Computed values

We ran r2SCAN on Zr2InC MAX phase(10-10) surface (film thickness 14.4 Å) (remark: doubtful: it includes the strain energy of another functional's geometry) and found that its γ_surf is 2.32 J/m^2.
We ran PBE on rock-salt SnSe(001) surface (Fm-3m) (film thickness 6.0 Å) and found that its E_vac − E_CBM is 3.29 eV. Experiment gives SnSe (orthorhombic (GeS-type, Pnma)) an electron affinity of 4.03 eV ((100) face, photoemission plus optical absorption).